formula	symmetry	case	theory	remark	result	expt.
TiIr2Al	P4/mmm, No. 123	-	PBE	-	ΔE_f -0.9 eV per atom	-
W3S4Se2	-	2D form	PBEsol	-	calculated band gap 1.7 eV	-
In	R-3m	-	vdW-DF2	doubtful	DOS within ~0.4 eV of E_F 0.626 states/eV per atom	-
GeSi3O8	Cmmm, No. 65	-	GW (G0W0 from PBEsol)	-	calculated band gap 6.2 eV	-
MgZnO2	Cm, No. 8	-	optB88-vdW	doubtful: it includes the strain energy of another functional's geometry	ΔE_f -2.3 eV per atom	-
NbVZn6	P4/mmm, No. 123	+3% biaxial strain in the (001) plane	PBE	-	DOS within ~0.2 eV of E_F 0.473 states/eV per atom; E(ε) − E(0) 13.24 meV per atom; average in-plane stress (tensile positive) 4.798 GPa	-
InGaAl2O6	Cm, No. 8	-2% uniaxial strain along [100]	PBE	-	cell volume per atom 11 Å3/atom	-
Ni2CuAl2	I4/mmm, No. 139	-	PBEsol	-	crystallographic density D_x 6.548 g/cc; average nearest-neighbor distance 2.439 Å; lattice parameter a 2.948 Å; cell length c 13.71 Å; mean distance d_avg of the 8 nearest atoms from the Ni site 2.463 Å	-
WTi3Si2Ge2	Pm	-2.4% biaxial strain in the (001) plane	PBEsol	-	cell volume per atom 15 Å3/atom	-
FeCo2Ni	P4/mmm, No. 123	-	r2SCAN	-	magnetic moment 1.8 Bohr magnetons per atom	-
Nb2RuPt	P4/mmm, No. 123	-	r2SCAN	-	mean Fermi speed 4.547 10⁵ m/s	-
spinel CoGa2O4	-	-1% uniaxial strain along [110]	PBE	-	average electron effective mass 0.34 mₑ	-
HfZrTiSiO8	I-4m2, No. 119	+1% biaxial strain in the (110) plane	PBE	-	average electron effective mass 1.72 mₑ	-
half-Heusler NbCoSn	-	+1.5% biaxial strain in the (001) plane, other dimensions held	r2SCAN	-	E(ε) − E(0) 9.468 meV per atom; average in-plane stress (tensile positive) 5.741 GPa	-
W2Mo2SSe7	Cm, No. 8	-0.75% biaxial strain in the (100) plane	CHGNet 0.3.0+D3(BJ) (machine-learned potential)	-	cell volume per atom 19 Å3/atom	-
4H-SiC	-	+2.4% biaxial strain in the (0001) plane, other dimensions held	EDIP (force field)	without LO-TO splitting	maximum zone-center phonon frequency (no LO-TO splitting) 1083 cm⁻¹	unstrained SiC (3-layer polytype, F-43m): highest zone-centre phonon = 795 cm⁻¹ (Raman)